We ran DFT-PBEsol on Fe3Al in Fm-3m (+3.6% biaxial strain in the (111) plane) and found that its volume per atom is 12.0 Å3/atom.
When Ni$_3$Cu$_2$La in P6/mmm, hexagonal is calculated with SG4, the volume per atom is 14.2 Å3/atom.
When Sn$_3$Pt$_2$Sc$_3$ in P-62m, hexagonal is calculated with DFT (r2SCAN), the volume per atom is 20.4 Å3/atom.
When Al$_3$Co$_2$Rh in P4/mmm, tetragonal is calculated with r2SCAN+rVV10, the volume per atom is 11.9 Å3/atom.
We ran hybrid DFT (HSE06) on MgHfO3 in Cmcm and found that its volume per atom is 11.1 Å3/atom.
We ran HISS on Y$_2$SeS in R3m, rhombohedral and found that its volume per atom is 22.4 Å3/atom.
We ran r2SCAN+D3(BJ)-ATM on In2Al2N3P in Cm (+0.5% uniaxial strain along [001]) and found that its volume per atom is 15.0 Å3/atom.
When Pb$_4$SSe$_2$Te in R3m, rhombohedral is calculated with DFT (r2SCAN), the volume per atom is 30.0 Å3/atom.
We ran DFT-PBEsol on Ga$_2$In$_3$N$_5$ in Imm2, orthorhombic and found that its volume per atom is 13.7 Å3/atom.
When 1T-TiTe2 in P-3m1 is calculated with optB86b-vdW, the volume per atom is 26.4 Å3/atom. Experiment gives it a volume of 26.76 Å³/atom (diffraction).
When HgCdSTe in Pmm2, orthorhombic is calculated with PET-OMAD-S (machine-learned potential), the volume per atom is 29.4 Å3/atom.
When HgLi$_2$Te$_2$ in I4/mmm, tetragonal is calculated with DFT-PBEsol, the volume per atom is 29.3 Å3/atom.
When AlLaSe$_2$ in P2$_1$, monoclinic is calculated with rMS-RPBEl, the volume per atom is 25.2 Å3/atom.
We ran r2SCAN+rVV10 on lithium silicofluoride (Li$_2$SiF$_6$) in P-31m, trigonal and found that its volume per atom is 8.9 Å3/atom.
We ran hybrid DFT (HSE06) on stannite copper cadmium tin sulphide in I-42m, tetragonal (at 1.5 GPa) and found that its volume per atom is 21.1 Å3/atom.
When Zr4CN3 in Pmmm is calculated with DFT-PBEsol, the volume per atom is 12.0 Å3/atom.